At the optPBE-vdW level, antiperovskite Sr₃SnO (No. 221) (uniaxial strain ∥ [001]: +1.6%) (remark: without LO-TO splitting) shows a top zone-centre optical mode of 252 cm⁻¹.

According to SevenNet-0 (machine-learned potential), Ba₂CaF₆ (No. 71) (remark: without LO-TO splitting) has a top zone-centre optical mode of 313 cm⁻¹.

According to r2SCAN, chalcopyrite CdGeP2 (I-42d) (-0.5% uniaxial strain along [001]) (remark: without LO-TO splitting) has a top zone-centre optical mode of 384 cm⁻¹.

According to HSEsol, Hf2PdSi2 (Immm) (at 4.5 GPa) (remark: without LO-TO splitting) has a top zone-centre optical mode of 488 cm⁻¹.

According to r2SCAN, Pt₂Te (No. 194) (uniaxial strain ∥ [11̄00]: +1.5%) (remark: without LO-TO splitting) has a top zone-centre optical mode of 163 cm⁻¹.

At the PBEsol level, Nb₅In (No. 123) (remark: without LO-TO splitting) shows a top zone-centre optical mode of 225 cm⁻¹.

According to MACE-MPA-0+D3(BJ) (machine-learned potential), wurtzite BN (+3.38% shear, axes [11̄00] and [112̄0]) (remark: without LO-TO splitting) has a top zone-centre optical mode of 1097 cm⁻¹. In experiments on unstrained BN (hexagonal, AA' stacking, P63/mmc), the highest zone-centre phonon is 1367 cm⁻¹ (infrared spectroscopy).

According to optB88-vdW, half-Heusler NbIrGe (remark: without LO-TO splitting) has a top zone-centre optical mode of 214 cm⁻¹.

According to r2SCAN+D3(BJ), Al4O4I3Br (Cm) (remark: without LO-TO splitting) has a top zone-centre optical mode of 690 cm⁻¹.

According to MACE-MPA-0 (machine-learned potential), Pd₂CuSn₄ (No. 166) (under biaxial strain of -0.8% in the (101̄0) plane) (remark: without LO-TO splitting) has a top zone-centre optical mode of 196 cm⁻¹.

According to PBEsol, Zr₃Ru₂NbN₆ (No. 156) (remark: without LO-TO splitting) has a top zone-centre optical mode of 621 cm⁻¹.

At the PBEsol level, Nb5MoC3N3 (P3m1) (remark: without LO-TO splitting) shows a top zone-centre optical mode of 729 cm⁻¹.

According to PET-OMat-S (machine-learned potential), Sr2CaIn3Bi6 (C2/m) (+4.5% shear strain between [001] and [010]) (remark: without LO-TO splitting) has a top zone-centre optical mode of 153 cm⁻¹.

At the HSE06 level, L12 Pt3Pb (Pm-3m) (remark: without LO-TO splitting) shows a top zone-centre optical mode of 156 cm⁻¹.

At the r2SCAN level, V₂Ru₃Zn (No. 123) (uniaxial strain ∥ [001]: -0.8%) (remark: without LO-TO splitting) shows a top zone-centre optical mode of 325 cm⁻¹.

According to r2SCAN, Li2MgHgF6 (R3) (remark: without LO-TO splitting) has a top zone-centre optical mode of 449 cm⁻¹.

According to BEEF-vdW, SrNiCuGa (No. 160) (remark: without LO-TO splitting) has a top zone-centre optical mode of 218 cm⁻¹.

At the MACE-MPA-0 (machine-learned potential) level, Sc₂NiAl₈ (No. 123) (remark: without LO-TO splitting) shows a top zone-centre optical mode of 351 cm⁻¹.

According to PET-OMAD-S (machine-learned potential), Ca₂Rh₃As (No. 166) (remark: without LO-TO splitting) has a top zone-centre optical mode of 278 cm⁻¹.

At the PBEsol level, Cu₂SOH₂ (No. 31) (remark: without LO-TO splitting) shows a top zone-centre optical mode of 3552 cm⁻¹.

At the rVV10 level, CoTeI (No. 59) (pressurized to 3 GPa) (remark: without LO-TO splitting) shows a top zone-centre optical mode of 241 cm⁻¹.

At the PBEsol level, chalcopyrite LiInTe₂ (remark: without LO-TO splitting) shows a top zone-centre optical mode of 329 cm⁻¹.

At the HSE06 level, Ba₂SrCd₂ (No. 164) (remark: without LO-TO splitting) shows a top zone-centre optical mode of 104 cm⁻¹.

According to PBEsol, ordered K₀.₅Na₀.₅ZnBi (No. 99) (remark: without LO-TO splitting) has a top zone-centre optical mode of 163 cm⁻¹.

At the PET-OMAD-S (machine-learned potential) level, HfSn₂PtS₈ (No. 12) (under biaxial strain of -1.5% in the (100) plane) (remark: without LO-TO splitting) shows a top zone-centre optical mode of 329 cm⁻¹.

According to optB88-vdW, 3R-ScCuO₂ (under biaxial strain of +0.5% in the (112̄0) plane) (remark: without LO-TO splitting) has a top zone-centre optical mode of 664 cm⁻¹.

According to PBEsol, YGaN₂ (No. 10) (constrained to the ScGaN₂ lattice) (remark: without LO-TO splitting) has a top zone-centre optical mode of 828 cm⁻¹.

According to rVV10, ordered MoS₀.₅Se₁.₅ (No. 164) (constrained to the Ti₂SSe₃ lattice) (remark: without LO-TO splitting) has a top zone-centre optical mode of 316 cm⁻¹.

According to PBEsol, CeCoGe₃ (No. 107) (uniaxial strain ∥ [100]: -0.5%) (remark: without LO-TO splitting) has a top zone-centre optical mode of 316 cm⁻¹.

At the PBEsol level, RbRhSe2 (R-3m) (remark: without LO-TO splitting) shows a top zone-centre optical mode of 234 cm⁻¹.

At the PBEsol level, Sr₂Mn₂OSe₂F₂ (No. 139) (pressurized to 12 GPa) (remark: without LO-TO splitting) shows a top zone-centre optical mode of 544 cm⁻¹.

At the r2SCAN level, ordered Cs₀.₂₅K₀.₂₅Rb₀.₅LiTe (No. 107) (under biaxial strain of -1.5% in the (001) plane) (remark: without LO-TO splitting) shows a top zone-centre optical mode of 325 cm⁻¹.